Computed values

Q: What does PBEsol give for tetragonal LaO7Ta2Tl (space group P4/mmm, No. 123)?
A: The density is 8.184 g/cm³, the mean distance to the nearest neighbour is 2.105 Å, the lattice constant a is 3.863 Å, the lattice constant c is 11.11 Å and the mean distance from the Tl site to its 8 nearest neighbours is 3.111 Å.

Task: estimate the MACE-MPA-0+D3(BJ) (machine-learned potential) result for chalcopyrite CuGaSe2 (space group I-42d) (+0.5% biaxial strain in the (001) plane) (remark: without LO-TO splitting).
Answer: highest zone-center phonon 238 cm⁻¹
Experiment gives unstrained CuGaSe2 (I-42d) a highest zone-centre phonon of 257 cm⁻¹ (polarised infrared reflectivity).

Q: What does LAK give for hexagonal NbSe8W3 (space group P-6m2, No. 187) ((0001) plane strained biaxially by +3%)?
A: The density of states within about 0.4 eV of the Fermi level is 0.215 states/eV per atom.

Task: estimate the PET-OMat-S (machine-learned potential) result for rhombohedral NiSe2Zn (space group R-3m, No. 166) (-2.4% biaxial strain parallel to (0001), zero out-of-plane strain).
Answer: lowest optical phonon at the zone centre (negative if imaginary) 76.79 cm⁻¹

Q: What does PBE give for tetragonal O6SnSrZr2 (space group P4/mmm, No. 123)?
A: The bulk modulus is 155 GPa.

Task: estimate the PBE result for CrMnSi2 (space group P21) (+1% uniaxial strain along [010]).
Answer: density of states within about 0.2 eV of the Fermi level 0.793 states/eV per atom, spin polarisation near the Fermi level 1.57 %, largest spin moment on one atom 1.249 μB, energy relative to the unstrained cell 1.133 meV/atom and uniaxial stress, positive in tension 2.958 GPa

Q: What does r2SCAN give for tetragonal HfO4Si (space group I41md, No. 109) (at p = 15 GPa)?
A: The change in volume is -5.383 %.

Q: What does HSE06@PBE give for monoclinic Cs2F4I2Pd (space group C2/m, No. 12) (remark: doubtful: the cell may not be fully relaxed)?
A: The theoretical smallest direct gap is 1.311 eV.

Task: estimate the PBE+D3(BJ) result for tetragonal Cu3In4Sn (space group P4mm, No. 99).
Answer: formation energy 0.11 eV per atom

Q: What does optB88-vdW give for RuIr (space group Pm-3m)?
A: The density of states within about 0.2 eV of the Fermi level is 1.971 states/eV per atom, the mean Fermi velocity is 3.140 10⁵ m/s, the spin polarisation near the Fermi level is 6.30 % and the largest spin moment on one atom is 0.453 μB.

Q: What does HSE06@PBE give for MgZnO2 (space group R-3m) (-4.5% biaxial strain in the (0001) plane)?
A: The theoretical band gap is 4.75 eV.
Experimentally, Mg0.5Zn0.5O (alloy) has a band gap of 4.5 eV (film, metastable solid solution).

Task: estimate the LDA result for tetragonal Co2IrTa (space group P4/mmm, No. 123).
Answer: formation energy -0.45 eV per atom

Q: What does PBE give for trigonal AlCu2GaO4 (space group P-3m1, No. 164)?
A: The lowest optical phonon at the zone centre (negative if imaginary) is 61.00 cm⁻¹, the mean electronic relative permittivity is 5.643 and the long-wavelength refractive index (mean over directions) is 2.375.

Q: What does PBEsol give for w-AlN (uniaxially strained by +1% along [0001])?
A: The hole mass (harmonic mean over directions) is 0.654 m_e, the energy relative to the unstrained cell is 0.999 meV/atom and the uniaxial stress, positive in tension is 3.184 GPa.

Q: What does MACE-MPA-0 (machine-learned potential) give for cubic Cl3CsPb (space group Pm-3m, No. 221)?
A: The volume is 38.1 Å³ per atom.
Experimentally, it has a volume of 35.22 Å³/atom (diffraction).

Q: What does SevenNet-l3i5 (machine-learned potential) give for Pd4GeTi (space group P-6m2)?
A: The lowest optical phonon at the zone centre (negative if imaginary) is 39.43 cm⁻¹.